Simulation summary

When CaSiO3 (P-1) is measured, the volume is 13.26 Å³/atom (diffraction). We ran r2SCAN meta-GGA on cubic CaSiO3 perovskite (Pm-3m) and found that its volume is 9.1 Å³/atom. When HfZrTeSe (Pm) (1 + 1 superlattice) is calculated with r2SCAN meta-GGA, the formation energy is -1.07 eV/atom. When MgZrNi4 (F-43m) is calculated with GGA-PBEsol, the density of states within about 0.4 eV of the Fermi level is 0.711 states/eV per atom, the shear modulus (Hill average) is 79.87 GPa, the Young's modulus (Hill average) is 207.1 GPa, the elastic constant C11 is 249.3 GPa, the elastic constant C12 is 129.4 GPa and the elastic constant C44 is 96.79 GPa. In the lab, ZnSe (F-43m) shows a shear modulus of 28.9 GPa (polycrystal, ultrasonic pulse-echo overlap), a Young's modulus of 70.3 GPa, a C11 of 87.2 GPa (zinc blende), a C12 of 50.2 GPa (cubic, single crystal, 298 K), a C44 of 44.1 GPa (298 K) and a Poisson's ratio of 0.28 (zinc blende). When zinc blende ZnSe is calculated with PET-MAD-S 1.6 (machine-learned potential), the shear modulus (Hill average) is 30.27 GPa, the Young's modulus (Hill average) is 77.84 GPa, the elastic constant C11 is 86.45 GPa, the elastic constant C12 is 47.57 GPa, the elastic constant C44 is 40.74 GPa and the Poisson's ratio (Hill average) is 0.286. We ran r2SCAN meta-GGA on Mg2C (Fm-3m) and found that its onset of strong absorption (10 per μm) is 2.731 eV, its reflectance at 589 nm is 27.49 %, its refractive index at 589 nm is 3.200, its extinction coefficient at 589 nm is 0.108, its refractive index at 193 nm is 2.397 and its extinction coefficient at 193 nm is 1.653. When BaBiN3 (Pm-3m) is calculated with r2SCAN+SOC, the volume is 16.8 Å³/atom. We ran r2SCAN meta-GGA on Pd6SnPb (Fm-3m) (1 + 1 superlattice) and found that its volume is 16.4 Å³/atom. We ran PET-OMat-S (machine-learned potential) on MnFeCo (Cmme) (2 + 2 superlattice) and found that its shear modulus (Hill average) is 78.34 GPa, its Young's modulus (Hill average) is 196.3 GPa, its Poisson's ratio (Hill average) is 0.253, its longitudinal speed of sound in a polycrystal is 5.365 km/s, its transverse speed of sound in a polycrystal is 3.084 km/s and its elastic Debye temperature is 453.0 K. When Ge2AsP (Aem2) (2 + 2 superlattice) is calculated with PET-OMat-S (machine-learned potential), the bulk modulus is 65 GPa. When ScTlCu2O4 (P-6m2) (2 + 2 superlattice) is calculated with GGA-PBEsol, the formation energy is -1.50 eV/atom. When YPt2B2C (I4/mmm) is calculated with HSE06 hybrid DFT, the formation energy is -0.72 eV/atom. We ran BEEF-vdW on SnMoO4 (I4_1md) (remark: doubtful: it includes the strain energy of another functional's geometry) and found that its formation energy is -1.71 eV/atom. When HfTiCo2Pd2In2 (P4mm) (1 + 1 superlattice) is calculated with PET-OMat-S (machine-learned potential), the elastic Debye temperature is 273.5 K. When Ta2Zn3Pt3 (Pmm2) (1 + 1 superlattice) is calculated with r2SCAN+SOC, the volume is 15.3 Å³/atom. When BaSrAt4 (P-3m1) (1 + 1 superlattice) is calculated with PBEsol+D3, the electron effective mass is 0.22 m_e. We ran MACE-MPA-0 (machine-learned potential) on Lu6InPbC2 (P4/mmm) (1 + 1 superlattice) and found that its formation energy is -0.61 eV/atom. We ran MS2 on Y2MnRh2 (Immm) and found that its density of states within about 0.4 eV of the Fermi level is 0.677 states/eV per atom, its spin polarisation near the Fermi level is -14.74 % and its largest spin moment on one atom is 3.919 μB. When a 2D sheet of Sb2S2Te (two layers, parallel, S over S) is calculated with TASK, the ionization potential is 5.92 eV. When Zr2PtCo3Si2Ge2 (Pm) (2 + 2 superlattice) is calculated with MACE-MPA-0 (machine-learned potential), the shear modulus (Hill average) is 57.62 GPa, the Young's modulus (Hill average) is 156.0 GPa, the Poisson's ratio (Hill average) is 0.354, the longitudinal speed of sound in a polycrystal is 5.481 km/s, the transverse speed of sound in a polycrystal is 2.608 km/s and the elastic Debye temperature is 355.6 K. When In8BiSb (P-3m1) (2 + 2 superlattice) is calculated with GGA-PBEsol (remark: doubtful: differences from other cells or methods may come from unequal k-meshes, smearings or other settings), the volume is 26.5 Å³/atom. We ran GGA-PBEsol on Ba2Sr2Pt2AuZn (P3m1) (4 + 4 superlattice) and found that its volume is 35.0 Å³/atom. We ran GGA-PBEsol on Ti6NbMoCu4 (Pmmm) (2 + 2 superlattice) and found that its formation energy is -0.06 eV/atom. Experimentally, Nb (phase not stated) has a band gap of 0 eV (a metal, no gap). We ran MS-B86bl on hcp Nb and found that its calculated band gap is 0.00 eV. We ran r2SCAN meta-GGA on BaAgSb (P6_3/mmc) and found that its bulk modulus is 44 GPa. In experiments on CaTiO3 (perovskite, Pnma), the refractive index is 2.34 (at 589 nm). When cubic perovskite CaTiO3 is calculated with HSE06+BSE, the reflectance at 589 nm is 18.53 % and the refractive index at 589 nm is 2.512. When InHSe (P-1) is calculated with RS-DDH, the calculated band gap is 2.55 eV. When Ta2NbW3 (R-3m) is calculated with PET-OMAD-S (machine-learned potential), the volume is 17.3 Å³/atom. When Pb3SnO (Pm-3m) is calculated with HISS, the bulk modulus is 62 GPa. We ran HSE06 hybrid DFT on LaCl2I (P21/m) and found that its volume is 30.5 Å³/atom. We ran r2SCAN+D4 on a 2D sheet of GaSe and found that its ionization potential is 6.02 eV. We ran PET-OMat-S (machine-learned potential) on LuHfMnNi2 (Pmmm) (1 + 1 superlattice) and found that its volume is 16.4 Å³/atom. When Y2RuZnC (P4/mmm) is calculated with PBEsol+DMFT, the largest lasting moment of a d shell in the paramagnet is 0.015 μB, the largest instantaneous moment of a d shell is 1.521 μB and the mass enhancement of the quasiparticles is 1.045.